{"formula": "GaAs", "sg": "P42/mnm", "case": "+3.6% biaxial strain in the (001) plane", "xc": "r²SCAN", "V/N [Å³ per atom]": 25.4, "experimental value": "unstrained GaAs (F-43m): volume 22.59 Å³/atom (diffraction)"}
{"formula": "V2Mo2SSe7", "sg": "P3m1, trigonal", "xc": "rMS-RPBEl", "computed VBM–CBM gap [eV]": 0.00}
{"formula": "AgAu2TeSe3Cl", "sg": "Cm, monoclinic", "xc": "PBEsol", "formation enthalpy [eV per atom]": -0.01}
{"formula": "InAl2P3", "sg": "Imm2", "xc": "GLLB-SC", "remark": "doubtful", "CBM effective mass [m0]": 0.35}
{"formula": "GaAl3N2P2", "sg": "P3m1, trigonal", "case": "under biaxial strain of +3% in the (0001) plane", "xc": "MACE-MPA-0 (machine-learned potential)", "V/N [Å³ per atom]": 16.2}
{"formula": "BaS3", "sg": "Cmcm", "xc": "LDA", "V/N [Å³ per atom]": 27.8, "experimental value": "BaS3 (P21212): volume 24.16 Å³/atom (diffraction)"}
{"formula": "Pd2InF8", "sg": "C2/m, monoclinic", "xc": "r²SCAN", "minimum first-shell distance around In [Å]": 2.064, "longest In–neighbour distance in the first coordination sphere [Å]": 2.088}
{"formula": "NiPt5Fe2", "sg": "I4/mmm, tetragonal", "xc": "PBEsol", "formation enthalpy [eV per atom]": -0.17}
{"formula": "Ga2AlN2As", "sg": "P3m1", "case": "at 2 GPa", "xc": "HSE06", "computed VBM–CBM gap [eV]": 0.00}
{"formula": "Cs3Au2Br", "sg": "Immm", "xc": "HSE06", "computed smallest direct gap [eV]": 3.282}
{"formula": "Na2MnGeS4", "sg": "I-4, tetragonal", "xc": "PBEsol+DMFT", "computed VBM–CBM gap [eV]": 2.64}
{"formula": "AlB2P2Sb", "sg": "P3m1", "case": "on the lattice of GaB2P2Sb", "xc": "HISS", "computed VBM–CBM gap [eV]": 1.28}
{"formula": "HfSnS2Se2", "sg": "Cm", "xc": "rVV10", "B0 [GPa]": 34}
{"formula": "Ba5CaSr3Mg3", "sg": "Cmm2, orthorhombic", "xc": "SG4", "V/N [Å³ per atom]": 46.7}
{"formula": "TlInSeBr6", "sg": "I-4, tetragonal", "xc": "PBEsol", "B0 [GPa]": 19}
{"formula": "TiNiSi4", "sg": "P4/mmm, tetragonal", "case": "under biaxial strain of +0.8% in the (100) plane", "xc": "SevenNet-0 (machine-learned potential)", "V/N [Å³ per atom]": 15.2}
{"formula": "HfTi2C3", "sg": "P-3m1, trigonal", "case": "at a pressure of 15 GPa", "xc": "optB88-vdW", "V/N [Å³ per atom]": 12.3}
{"formula": "Mg2CdZnTe4", "sg": "I-42m, tetragonal", "xc": "PBEsol+D3(BJ)+U", "hole effective mass mh* harmonically averaged over directions [m0]": 0.288}
{"formula": "ZnAlAsO", "sg": "Pca2_1, orthorhombic", "xc": "PBEsol", "V/N [Å³ per atom]": 16.3}
{"formula": "CaCd2Sb2", "sg": "P-3m1, trigonal", "case": "at a pressure of 8 GPa", "xc": "M06-HF", "computed VBM–CBM gap [eV]": 5.34}
{"formula": "RbAlSi", "sg": "P-6m2, hexagonal", "xc": "AM05", "Debye temperature derived from elastic moduli [K]": 316.5}
{"formula": "yttrium pentaphosphide (YP5)", "sg": "P2_1/m, monoclinic", "case": "uniaxial strain ∥ [010]: +1.6%", "xc": "SG4", "energy relative to the unstrained structure [meV atom⁻¹]": 2.287, "uniaxial stress (+ tensile, − compressive) [GPa]": 2.419}
{"formula": "AuAg2Sn", "sg": "P4/mmm, tetragonal", "xc": "r²SCAN", "basal-plane ρλ [10⁻¹⁶ Ω m²]": 9.430, "ρ0 × λ (∥ c) [10⁻¹⁶ Ω m²]": 10.32}
{"formula": "ZrTa2Ga4", "sg": "I4/mmm, tetragonal", "xc": "SCAN+rVV10", "V/N [Å³ per atom]": 16.6}